Calculated properties

At the WC level, Ga2Al2N3As (P3m1) (+3.6% [0001]/[1-100] shear strain) (remark: doubtful: the average over energy may be far from the value at the Fermi level itself, and can even change the other way) shows a density of states within about 0.2 eV of the Fermi level of 0.118 states/eV per atom.
According to PW91, Ru2FeNi (C2/m) (under biaxial strain of -2.4% in the (001) plane) has a density of states within about 0.2 eV of the Fermi level of 1.069 states/eV per atom, a mean Fermi velocity of 3.720 10⁵ m/s, a spin polarisation near the Fermi level of 2.68 % and a largest spin moment on one atom of 2.204 μB.
At the PBE level, RuIr4Co3 (P2) shows a density of states within about 0.2 eV of the Fermi level of 1.373 states/eV per atom, a spin polarisation near the Fermi level of -1.05 % and a largest spin moment on one atom of 1.452 μB.
At the LDA level, CoPd3 (P6_3/mmc) (cell parameters taken from CoNi3) shows a density of states within about 0.2 eV of the Fermi level of 1.139 states/eV per atom, a spin polarisation near the Fermi level of -47.30 % and a largest spin moment on one atom of 1.681 μB. In experiments on unstrained CoPd3 (alloy, Fm-3m), the ordered moment is 2 μB (for Co, neutron diffuse scattering).
At the PBEsol level, PdSnSb2 (R3m) (+2.25% shear strain between [11-20] and [1-100]) shows a density of states within about 0.2 eV of the Fermi level of 0.408 states/eV per atom, a mean Fermi velocity of 7.039 10⁵ m/s, an energy relative to the unstrained cell of 0.413 meV/atom and a shear stress of 0.205 GPa.
At the PBEsol level, VPtNi (Imm2) (-3.6% biaxial strain in (010), no Poisson relaxation) shows a density of states within about 0.2 eV of the Fermi level of 0.727 states/eV per atom and a mean Fermi velocity of 4.023 10⁵ m/s.
At the revPBE level, ordered W0.8Mo0.2N (P-6m2) (ε_[0001] = +2%, uniaxial) shows a density of states within about 0.2 eV of the Fermi level of 0.574 states/eV per atom.
At the PBE level, Bi2RuFeO6 (R3) (under biaxial strain of +2% in the (0001) plane) (remark: doubtful: the average over energy may be far from the value at the Fermi level itself, and can even change the other way) shows a density of states within about 0.2 eV of the Fermi level of 0.617 states/eV per atom.
At the rev-vdW-DF2 level, PbSiGe2 (P-4m2) (under biaxial strain of -1% in the (001) plane) shows a density of states within about 0.2 eV of the Fermi level of 0.131 states/eV per atom, an energy relative to the unstrained cell of 1.451 meV/atom and a mean in-plane stress, positive in tension of -0.847 GPa.
At the r2SCAN level, VNiSi (F-43m) shows a density of states within about 0.2 eV of the Fermi level of 1.139 states/eV per atom, a mean Fermi velocity of 1.447 10⁵ m/s, a spin polarisation near the Fermi level of 97.04 % and a largest spin moment on one atom of 0.989 μB.
According to PBEsol, Fe7Pd (Cmmm) (uniaxial strain ∥ [100]: +2%, transverse dimensions constant) has a density of states within about 0.2 eV of the Fermi level of 0.926 states/eV per atom, a spin polarisation near the Fermi level of -12.45 % and a largest spin moment on one atom of 2.724 μB.
At the LDA level, TaW7 (P2/m) (-2.25% uniaxial strain along [001]) shows a density of states within about 0.2 eV of the Fermi level of 0.413 states/eV per atom.
According to PBE, ordered HfS1.5Te0.5 (P3m1) (cell parameters taken from Mo2S3Te) has a density of states within about 0.2 eV of the Fermi level of 0.649 states/eV per atom.
According to PBE, AuInSe2 (P3m1) has a density of states within about 0.2 eV of the Fermi level of 0.181 states/eV per atom.
At the r2SCAN level, ReSbBr (P-6m2) shows a density of states within about 0.2 eV of the Fermi level of 0.717 states/eV per atom, a spin polarisation near the Fermi level of 62.33 % and a largest spin moment on one atom of 2.538 μB.
According to LDA (VWN), WMoIrPt (Pmm2) has a density of states within about 0.2 eV of the Fermi level of 0.514 states/eV per atom and a mean Fermi velocity of 5.330 10⁵ m/s.